Calculated properties

* Sb2O3 (Pnma): DFT-r2SCAN electron density-of-states effective mass 2.70 mₑ, electron effective mass in the lightest direction 0.51 mₑ, largest principal value of the conduction-band effective mass tensor 4.05 mₑ, interband spacing to the next-higher band at the electron band edge 0.00 eV, hole density-of-states effective mass 4.07 mₑ, hole effective mass in the lightest direction 0.43 mₑ
* SbSeI (Pmn21): r2SCAN+rVV10 V/N 34 Å3/atom; vs experiment: SbSeI (Pnma): volume 31.15 Å³/atom (diffraction)
* Cl4 F1 Sc1 Sn1 (C2, monoclinic): r2SCAN+rVV10 crystal density 3.24 g cm⁻³, energy above the lowest-energy combination of other phases 32 meV/atom, atomization energy per atom 4.24 eV/atom
* Cl6 Hg2 Sn1 (R-3, rhombohedral): DFT-HSE06 theoretical band gap E_g 3.6 eV
* BaHgO2 (R-3m): DFT-r2SCAN electronic dielectric permittivity ε_el (r2SCAN meta-GGA) 3.43
* Au1 Sn4 (P4/mcc, tetragonal): DFT-PBE V/N 26 Å3/atom; vs experiment: Au1 Sn4 (Aea2): volume 24.84 Å³/atom (diffraction)
* tolovkite (IrSbS): r2SCAN+rVV10 highest hole effective mass in any crystal direction 0.54 mₑ, energy separation between the highest and second-highest valence bands at the VBM k-point 0.43 eV, minimum CB to CB+1 separation ΔE_min around the CBM 0.00 eV, minimum splitting between the top two valence bands near the VBM 0.10 eV, maximum electron or hole effective mass over all directions 1.60 mₑ
* Ag2 K1 S4 Ta1 (I-42m, tetragonal): DFT-r2SCAN V/N 25 Å3/atom
* BaInSn (P-6m2): phonons alone in r2SCAN, at 300 K electron MFP at 300 K from r²SCAN 4.3 nm
* Al4 N10 Zn3 Zr3 (R3m, rhombohedral): DFT-r2SCAN magnetization M 0.0 Bohr magnetons per atom
* Ag1 H3 Li4 (R-3m, rhombohedral), wavelength: 633, thickness: 10: DFT-r2SCAN plasma energy (minimum over polarisation directions) 1.12 eV, ratio of the second-largest to the largest principal plasma energy 1, width of the transparency window above the lowest plasmon 0.52 eV, reflectance R at λ = 633 nm 60 %, plasmonic figure of merit −ε′/ε″ at 633 nm 0.56, lightness in CIE L*a*b* colour space 77
* Mo1 Sb2 Zr6 (P-62m, hexagonal): DFT-r2SCAN E_f -0.5 eV/atom